Calculated properties

r²SCAN gives F4INaO (I4) a cell volume per atom of 21.7 Å³ per atom. Experiment gives Ba4OCl6 (P63mc) a volume of 29.31 Å³/atom (diffraction). r2SCAN+rVV10 predicts that barium oxychloride (P6_3mc) has a cell volume per atom of 29.3 Å³ per atom. r2SCAN+rVV10 predicts that K2Na2S3Se3 (P1) has a static dielectric constant of 10.8. PBEsol predicts that C2HfSc (R-3m) has a ρph(300 K) along the most conductive axis of 7.64 uOhm cm, a maximum-to-minimum directional resistivity ratio of 1.05, a Ziman resistivity ρe-ph at T = 77 K of 0.34 uOhm cm, a phonon-limited TCR at 300 K of 0.52 % per K, an electron momentum relaxation time at 300 K (Drude model) of 17.0 fs and a PBEsol plasma energy of 6.10 eV. As measured, Na2S (Fm-3m) has a density of 1.856 g/cm³ (cubic, 287 K). PBEsol gives antifluorite sodium sulfide a ρ_calc of 1.89 g/cc. r2SCAN with independent particles and optB86b-vdW's gap, where absorption reaches 1 per μm gives tin monoxide (P2_1/c) a photon energy at α = 1 × 10⁴ cm⁻¹ of 1.55 eV. anisotropic Eliashberg theory in r2SCAN gives Au2InPb3 (P-4m2) a superconducting transition temperature from anisotropic Eliashberg theory with the r2SCAN functional of 2.4 K. a learned potential (on structures that it relaxed and DFT didn't) gives BaHf4S8 (R3m) (ion: Ba, by: interstitial, directions: 1) a Ba interstitial migration barrier (MLIP) of 0.38 eV. r²SCAN predicts that LaLu5Rh2Ru2 (P4/mmm) has a computed bandgap of 0.00 eV. r2SCAN+rVV10 predicts that LiAs2O3I (P321) has a ρ_calc of 4.23 g/cc, an E_hull (compound itself excluded from the hull) of 50 meV/atom and a cohesive energy Ec of 3.84 eV/atom. PBEsol gives Au4Ba3Ti (I-43m) a cell volume per atom of 27.3 Å³ per atom. r²SCAN predicts that Ba2CuSi (P63/mmc) has a formation energy of -0.32 eV/atom. G0W0 from r2SCAN (with r2SCAN's spin-orbit coupling added) predicts that Cd2H6Ru (R-3) has a smallest direct bandgap in single-shot GW (G₀W₀) with spin–orbit effects of 3.98 eV and a computed G₀W₀+SOC gap difference Eg(direct) − Eg(fundamental) of 0.20 eV. HSE06 predicts that KScSe3Zn (Cmcm) has a computed smallest direct gap of 2.66 eV. HSE06 predicts that BeCsNbO4 (F-43m) has a computed bandgap of 5.95 eV. r²SCAN gives AlB4Ti (P6/mmm) a computed bandgap of 0.00 eV.